Computed values

Calculations on Ag4Sb4Se7S in R3m with PBEsol yield an average volume per atom of 22.5 A^3/atom.
Calculations on Sn2GeSi3N8 in Pm with r2SCAN+rVV10 yield an average volume per atom of 12.3 A^3/atom.
Calculations on Cd4Te3Se in P-43m with r2SCAN yield an average volume per atom of 33.6 A^3/atom.
With PBEsol, we obtain for Al3InSc2N6 in P31m an average volume per atom of 12.5 A^3/atom.
With PBE, we obtain for Cd5PbSe5Te in Cm an average volume per atom of 32.6 A^3/atom.
Calculations on HfSSe in P63mc with PBE+D3(BJ) yield an average volume per atom of 22.7 A^3/atom.
With PBE, we obtain for ZnMg3CoO5 in Imm2 an average volume per atom of 9.7 A^3/atom.
Calculations on PbGeSi8 in Cm with GFN1-xTB (tight binding) yield an average volume per atom of 23.9 A^3/atom.
With PBEsol, we obtain for Cs3P2BrCl8 in C2/m an average volume per atom of 29.5 A^3/atom.
Measurements on K2S3 (Cmc21) find a volume of 27.08 Å³/atom (diffraction). With PBE, we obtain for dipotassium trisulfide in Cmc21 an average volume per atom of 28.2 A^3/atom.
Calculations on ZnTl2I3Cl in P21 with PBE yield an average volume per atom of 41.7 A^3/atom.
In experiments on Ti2O3 (R-3c), the volume is 10.44 Å³/atom (diffraction). Calculations on Th2S3-type Ti2O3 in Pnma with PBEsol yield an average volume per atom of 8.9 A^3/atom.
In the lab, Rb2NiF6 (Fm-3m) shows a volume of 16.83 Å³/atom (diffraction). Calculations on rubidium hexafluoronickelate(IV) in Fm-3m with SevenNet-l3i5 (machine-learned potential) yield an average volume per atom of 17.6 A^3/atom.
When CrSi2 (P6422) is measured, the volume is 12.02 Å³/atom (diffraction). Calculations on CrSi2 in I4/mmm with SevenNet-0 (machine-learned potential) yield an average volume per atom of 11.9 A^3/atom.
Calculations on NbTaC in P3m1 with PBE yield an average volume per atom of 14.1 A^3/atom.
With PBEsol, we obtain for Ta2CN in P4/mmm an average volume per atom of 10.7 A^3/atom.
With EAM (force field), we obtain for AgAu2Pt3 in Amm2 an average volume per atom of 15.9 A^3/atom.
Calculations on RuTiTaHfO8 in P-1 with PBEsol yield an average volume per atom of 11.3 A^3/atom.
Calculations on ReVB4 in P-6m2 with PBEsol yield an average volume per atom of 8.8 A^3/atom.
With PBE, we obtain for InNi2Sb in Pmn21 an average volume per atom of 17.2 A^3/atom.
Measurements on PdF4 (Fdd2) find a volume of 12.57 Å³/atom (diffraction). Calculations on PdF4 in I41md with SevenNet-0 (machine-learned potential) yield an average volume per atom of 13.3 A^3/atom.
With PET-OMat-S (machine-learned potential), we obtain for BaSrH4 in P4/mmm an average volume per atom of 19.1 A^3/atom.
With SevenNet-0 (machine-learned potential), we obtain for BaSrZr2O6 in P4/mmm an average volume per atom of 15.1 A^3/atom.
Calculations on HfZrNbN3 in I4mm with PET-OMat-S (machine-learned potential) yield an average volume per atom of 11.7 A^3/atom.
With PBE, we obtain for Ga5As2Sb3 in R3m an average volume per atom of 27.5 A^3/atom.
Experiment gives Sb2Te3 (R-3m) a volume of 31.24 Å³/atom (diffraction). Calculations on antimony tritelluride in Immm with PET-OMat-S (machine-learned potential) yield an average volume per atom of 32.7 A^3/atom.
Experiment gives BaSe2 (C2/c) a volume of 33.10 Å³/atom (diffraction). With r2SCAN, we obtain for barium diselenide in C2/c an average volume per atom of 33.7 A^3/atom.
With PBE, we obtain for Al5PAs4 in Imm2 an average volume per atom of 23.0 A^3/atom.
With PBEsol, we obtain for GeSnO4 in Cmmm an average volume per atom of 10.8 A^3/atom.
Calculations on SrBa2Na3P3 in Amm2 with PBEsol yield an average volume per atom of 26.6 A^3/atom.
With PBEsol, we obtain for SiGe2N4 in Imma an average volume per atom of 9.5 A^3/atom.
As measured, PdTh (Pnma) has a volume of 24.25 Å³/atom (diffraction). Calculations on PdTh in Pnma with PBEsol yield an average volume per atom of 23.5 A^3/atom.